Computed values

r2SCAN gives rhombohedral Al2PbAs2Se (R3m) a volume of 25.2 A^3/atom.
PBE gives hexagonal Ti2W3SiC4 (P-6m2) a volume of 11.3 A^3/atom.
r2SCAN predicts that CsNiAs (Pnma) has a volume of 30.7 A^3/atom.
r2SCAN predicts that monoclinic LiLuMo2O8 (P2) has a volume of 11.9 A^3/atom.
r2SCANh predicts that PoO2 (Fm-3m) has a volume of 13.3 A^3/atom. In the lab, it shows a volume of 15.33 Å³/atom (diffraction).
r2SCAN gives tetragonal Be4GaNTe4 (I-4) a volume of 19.9 A^3/atom.
r2SCAN+U gives trigonal Li2FeO3 (P31) a volume of 8.4 A^3/atom.
r2SCAN+rVV10 predicts that TlCdF3 fluoroperovskite (Pm-3m) has a volume of 16.8 A^3/atom.
r2SCAN+rVV10 gives rhombohedral Ca3La2Te6 (R-3m) a volume of 35.5 A^3/atom.
r2SCAN predicts that rhombohedral CuF3 (R-3c) has a volume of 11.1 A^3/atom.
r2SCAN gives triclinic CsNaAs2O6 (P1) a volume of 18.8 A^3/atom.
r2SCAN predicts that trigonal WMoC (P31m) has a volume of 12.4 A^3/atom.